First-principles data

## AlCrMn [I4mm, #107]
r²SCAN results
formation energy: 0.0 eV per atom

## ordered Mg0.5Cd0.5Te [Cm, #8]
PET-MAD-S 1.6+D3(BJ) (machine-learned potential) results
volume: 34 Å³ per atom

## B4MoNbW2 [Amm2, #38]
GGA-PBEsol results
density of states within about 0.2 eV of the Fermi level: 0.353 states/eV per atom
shear modulus (Hill average): 210.9 GPa
Young's modulus (Hill average): 521.6 GPa
Poisson's ratio (Hill average): 0.237
longitudinal speed of sound in a polycrystal: 7.162 km/s
transverse speed of sound in a polycrystal: 4.206 km/s

## GeSc2Te4 [R3m, #160]
r2SCAN+rVV10 results
remark: without LO-TO splitting
highest zone-center phonon: 251 cm⁻¹

## AsH2Rb [Imm2, #44]
GGA-PBEsol results
volume: 23 Å³ per atom

## O4PbZn2 [Fd-3m, #227]
PBEsol+U+SOC results
remark: without LO-TO splitting
highest zone-center phonon: 615 cm⁻¹

## GeS2 [Fdd2, #43]
HSE06 results
computed band gap: 3.6 eV
experimental value: GeS2 (amorphous, glass): optical gap 3.2 eV (approximate)

## Cd3MnSe4 [R3m, #160]
GGA-PBEsol results
remark: not the ground state
volume: 27 Å³ per atom

## BiKO2 [C2/c, #15]
MS-B86bl results
computed band gap: 1.8 eV

## ordered Cd0.5Zn0.5S0.875Se0.125 [P3m1, #156]
r²SCAN results
remark: without LO-TO splitting
highest zone-center phonon: 339 cm⁻¹

## Ag4La [I4/mmm, #139]
r2SCAN+SOC results
density of states within about 0.4 eV of the Fermi level: 0.421 states/eV per atom

## BaHfSb2 [R-3m, #166]
OFR2 results
volume: 31 Å³ per atom

## GaRu3 [I4/mmm, #139]
r²SCAN results
density of states within about 0.2 eV of the Fermi level: 1.106 states/eV per atom
mean Fermi velocity: 3.713 10⁵ m/s

## Al2CaCuGa [I4mm, #107]
GGA-PBEsol results
resistivity times mean free path, ρλ (in the basal plane): 12.69 10⁻¹⁶ Ω m²
resistivity times mean free path, ρλ (along c): 11.75 10⁻¹⁶ Ω m²
Poisson's ratio (Hill average): 0.257
longitudinal speed of sound in a polycrystal: 5.707 km/s
transverse speed of sound in a polycrystal: 3.263 km/s
elastic Debye temperature: 410.5 K

## Cd3HgSe7Zn3 [R3m, #160]
r²SCAN results
formation energy: -0.7 eV per atom

## YMgPd6 [P4/mmm]
GGA-PBEsol results
remark: without LO-TO splitting
highest zone-center phonon: 264 cm⁻¹

## tetragonal CuO2Sr, +1.5% uniaxial deformation along [100]
PET-OMAD-S (machine-learned potential) results
lowest optical phonon at the zone centre (negative if imaginary): 142.3 cm⁻¹

## ordered In0.5Ga0.25Al0.25P [Cm, #8]
PET-OMAD-S (machine-learned potential) results
formation energy: -0.3 eV per atom

## Heusler Co2GaTa
r²SCAN results
magnetic moment: 0.5 μB per atom

## CuInTe2 [I-42d, #122], [110], [001] shear strain component = +3.6%
CHGNet 0.3.0 (machine-learned potential) results
lowest optical phonon at the zone centre (negative if imaginary): 18.98 cm⁻¹

## α-cristobalite O2Si
PET-OMAD-S (machine-learned potential) results
bulk modulus: 12 GPa
experimental value: bulk modulus 16.4 GPa (single crystal, Brillouin scattering)

## 3C-CSi [F-43m, #216]
GFN1-xTB (tight binding) results
volume: 11 Å³ per atom
experimental value: volume 10.35 Å³/atom (diffraction)

## Ag2Cs2Te4Ti [C222, #21]
OFR2 results
volume: 35 Å³ per atom

## ordered In0.25Ga0.75N [R3m, #160]
HISS results
computed band gap: 2.5 eV
experimental value: In0.25Ga0.75N (alloy, P63mc): band gap 2.55 eV (film, 105 nm, 295 K, optical transmission)

## La2AgNiSb2 [P-6m2]
HSE06 results
remark: doubtful: it includes the strain energy of another functional's geometry
formation energy: -0.9 eV per atom

## Y2SbO2 [I4/mmm]
r²SCAN results
density: 5.613 g/cm³
mean distance to the nearest neighbour: 2.476 Å
lattice constant a: 3.842 Å
lattice constant c: 13.29 Å
mean distance from the Y site to its 4 nearest neighbours: 2.219 Å

## Ru5Cu [P-62m]
PET-MAD-S 1.6 (machine-learned potential) results
elastic constant C44: 114.9 GPa
Poisson's ratio (Hill average): 0.287
longitudinal speed of sound in a polycrystal: 6.094 km/s
transverse speed of sound in a polycrystal: 3.331 km/s
elastic Debye temperature: 468.3 K

## ordered Mg0.4Zn0.6S0.6Te0.4 [R3m, #160], +1% uniaxial deformation along [1-100]
r²SCAN results
lowest optical phonon at the zone centre (negative if imaginary): 29.59 cm⁻¹

## CCdTi2 [Cm, #8]
AM05 results
computed band gap: 0.0 eV

## CoFe7N2 [I4/mmm, #139]
HSE06 results
computed band gap: 0.0 eV

## HfRuSi2V [I-4m2, #119]
r²SCAN results
remark: doubtful
lowest optical phonon at the zone centre (negative if imaginary): 107.0 cm⁻¹

## Ta2Ge [I4/mmm]
r2SCAN+SOC results
volume: 17 Å³ per atom